Computed values

r2SCAN+rVV10, an upper bound predicts that AgZn2InTe4 (space group I-42m, No. 121) has a stabilisation energy of the polar phase relative to the non-polar reference of 0.0 meV/atom and an energy barrier for polarization reversal of 0.0 meV/atom.
r2SCAN, from the elastic constants predicts that beta-tin tetraborate has a vL (polycrystal) of 8.41 km s⁻¹, a transverse elastic wave velocity vt of the polycrystalline material of 5.32 km s⁻¹ and a ΘD (elastic) of 852 K.
HSE06, with a core hole and no reference predicts that TiSn2O4 (space group P42/mbc, No. 135) has an average O 1s core-electron binding energy (CEBE) computed with a core hole in HSE06 of 528.45 eV.
r2SCAN, on the structure from r2SCANh, of the electrons alone, at long wavelengths gives ZnInGaTe4 (space group I-4, No. 82) a refractive index n (r2SCAN) of 2.958 and a birefringence Δn (r2SCAN) of 0.023.
DFT-r2SCAN gives Sc2Nb3Si3 (space group Amm2, No. 38) a cell volume per atom of 17 Å³ per atom.
DFT-r2SCAN predicts that ScPtGe (space group Pnma, No. 62) has an imaginary part of the interband dielectric function averaged over 800–2500 nm of 22.8, a spectrally averaged (700–1350 nm) volume-normalised absorption of a small nanosphere in water of 7.2 μm² per μm³ and a spectrally averaged (400–700 nm) volume-normalised absorption of a small nanosphere in water of 14.5 μm² per μm³.
Boltzmann equation in r2SCAN, with S's mass set to 79 gives palladium sulfide (PdS) (space group P42/mmc, No. 131) (temperature: 300, mass of: S, mass: 79.0) a mean fractional linewidth ⟨Γ/ω⟩ at T = 300 K from the phonon BTE (r2SCAN, one element assigned a different mass) of 0.46 %, a wave-like tunneling fraction of the lattice thermal conductivity at 300 K from the Boltzmann transport equation in r2SCAN with the mass of one element altered of 0.29 %, a four-phonon scattering fraction for heat-carrying modes at 300 K from the Boltzmann transport equation with r2SCAN and an altered atomic mass for one element of 8.8 % and a phonon MFP at 50% κL accumulation at 300 K from the r2SCAN BTE with the atomic mass of one element modified of 93.8 nm.
r2SCAN+rVV10 predicts that scandium antimonide (ScSb) (space group P63/mmc, No. 194) has a compression modulus of 73 GPa. As measured, ScSb (Fm-3m) has a bulk modulus of 58 GPa (powder, synchrotron X-ray diffraction under pressure).
DFT-HSE06 gives K2Cd3GeP4 (space group Cm, No. 8) a cell volume per atom of 25 Å³ per atom.
DFT-r2SCAN predicts that RuIr3 (space group I4/mmm, No. 139) has a density of 20.08 g/cm³, a decomposition energy ΔEd (compound minus competing phases) of 1 meV/atom, a cohesive energy of 6.93 eV/atom and a total density of states (TDOS) at EF of 0.83 per eV per atom.
DFT-HSE06 predicts that perovskite sodium antimonate has a calculated E_gap of 3.0 eV. As measured, NaSbO3 (ilmenite, R-3) has a band gap of 3.6 eV.
DFT-r2SCAN predicts that beta-NaFeO2-type lithium thioindate has a κph,a (300 K, r2SCAN BTE) of 6.09 W/m-K, a b-axis κl at T = 300 K obtained by solving the BTE with the r²SCAN functional of 5.95 W/m-K, a lattice thermal conductivity κL in the c direction at 300 K from the phonon BTE with the r2SCAN functional of 7.25 W/m-K, a phonon mean free path at 50% cumulative lattice thermal conductivity at 300 K (BTE, r2SCAN) of 100.3 nm, an average lattice thermal conductivity κL at 300 K without isotope scattering (Boltzmann transport equation, r2SCAN) of 6.47 W/m-K and a relative weight of four-phonon processes in the scattering of heat-conducting phonons at 300 K (r2SCAN Boltzmann transport) of 11.2 %. When it is measured, the thermal conductivity is 0.076 W/(cm K), or 7.6 W/(m K) and the thermal conductivity is 7.6 W/(m K) (along c, 300 K).
DFT-r2SCAN predicts that Nb2CH (space group P3m1, No. 156) has a density of 7.41 g/cm³, a decomposition energy ΔEd (compound minus competing phases) of -32 meV/atom and a total density of states (TDOS) at EF of 0.28 per eV per atom.
Meep, on r2SCAN with the gap of HSE06 predicts that Gd2O2Te (space group I4/mmm) has a WGP extinction ratio at 248 nm of 40.8 dB and a transmittance of the wire-grid polariser at a wavelength of 248 nm of 41 %.
DFT-HSE06 gives Cu2MoO5 (space group C2/m, No. 12) a calculated minimum vertical gap between the valence and conduction bands of 3.16 eV.
DFT-r2SCAN gives Sr2Sc2Ge2O (space group I4/mmm, No. 139) an E_form of -1.6 eV/atom.
DFT-r2SCAN gives Pr2Cd5 (space group Ibam) a density of 7.77 g/cm³, a decomposition energy ΔEd (compound minus competing phases) of 43 meV/atom and a total density of states (TDOS) at EF of 0.38 per eV per atom.
phonons at Γ and the response to a field (r2SCAN+rVV10) predicts that RbK2Au3P2 (space group R-3m) has an ε_static as supplied to AMSET of 12.0 and an effective energy of the polar optical phonons of 15 meV.
r2SCAN+rVV10 predicts that the (12-30) surface of Nb3Te4 (space group P63/m) has a specific surface energy of 0.8 J/m².
DFT-r2SCAN gives K2Mg2Si2O7 (space group P-31m, No. 162) a density of 3.33 g/cm³, a decomposition energy ΔEd (compound minus competing phases) of 12 meV/atom and a cohesive energy of 5.46 eV/atom.
DFT-HSE06 predicts that CaCuF4 (space group I4/mcm, No. 140) has a MFP below which phonons contribute 50% of κ_lat at 300 K (HSE06, BTE) of 22.1 nm and a τ_4ph⁻¹/τ_tot⁻¹ for heat-carrying phonons at T = 300 K (HSE06, Boltzmann equation) of 10.0 %.
DFT-r2SCAN gives bcc molybdenum (110) a specific surface energy of 3.0 J/m². As measured, Mo (bcc, Im-3m) has a mean surface energy of 2.2 J/m².
DFT-r2SCAN gives AlTa3N4 (space group Pm-3m) a density of 12.57 g/cm³, a decomposition energy ΔEd (compound minus competing phases) of 570 meV/atom, a cohesive energy of 6.68 eV/atom and a total density of states (TDOS) at EF of 0.44 per eV per atom.
DFT-r2SCAN predicts that RbAlS3 (space group Cc, No. 9) has a net magnetic moment μ of 0.0 μB/atom.
DFT-r2SCAN predicts that Ti2CF (space group R-3m, No. 166) has a rigidity modulus of 57.3 GPa and a modulus of elasticity in tension of 150 GPa.
r2SCAN+U gives CuZnW2O8 (space group P-1, No. 2) (remark: the magnetic order is undecided) a net magnetic moment μ of 0.1 μB/atom.
r2SCAN+U predicts that ZnNiFe4O8 (space group F-43m) has a cell volume per atom of 11 Å³ per atom.
DFT-r2SCAN gives PrY3Zn2 (space group P21/m, No. 11) a density of 5.55 g/cm³, a decomposition energy ΔEd (compound minus competing phases) of 24 meV/atom and a total density of states (TDOS) at EF of 0.43 per eV per atom.
r2SCAN's bands with HSE06's correction to the gap (with spin-orbit coupling) predicts that lapieite (CuNiSbS3) (temperature: 600, carriers: electrons, doping: 19) has a calculated electronic band gap Eg with SOC included of 1.33 eV.
r2SCAN0 gives Zn3BeTe4 (space group I-42m) an ε(0) of 9.
DFT-r2SCAN predicts that NiAs-type CuSn (space group P63/mmc) has an E_form of 0.0 eV/atom.
r2SCAN+rVV10 gives RbCO2N5 (space group Cc, No. 9) an ε(0) of 4.